Simulation summary

Compound; Space group; measured; Functional; Result
MnCuP; Pnma; -; DFT-HSE06; calculated band gap Eg 0.63 eV
FeO4SrY; #129; -; r2SCAN+U; calculated band gap Eg 2.72 eV
FeCrSe2; P-3m1; -; DFT-r2SCAN; magnetic moment per atom 0.00 Bohr magnetons per atom
Lu5Nb3O20Ta2; #15; -; r2SCANh; E_f -3.48 eV/atom
Bi2O6TiZn; #107; -; r2SCAN+rVV10; atomic volume 13.1 Å^3/atom
B6Tl; #221; -; DFT-r2SCAN; "D_calc 5.86 g cm⁻³; decomposition energy ΔEd (compound minus competing phases) 246 meV per atom; atomization energy per atom 5.36 eV/atom; D(EF) 0.41 per eV per atom"
MnTa2O6; P42/mnm; -; r2SCAN+rVV10; magnetic moment per atom 0.00 Bohr magnetons per atom
LiMgO4V; #82; LiMgO4V (Cmcm): band gap = 3.43 eV (powder, UV-Vis diffuse reflectance); DFT-HSE06; calculated direct gap Eg^dir 5.58 eV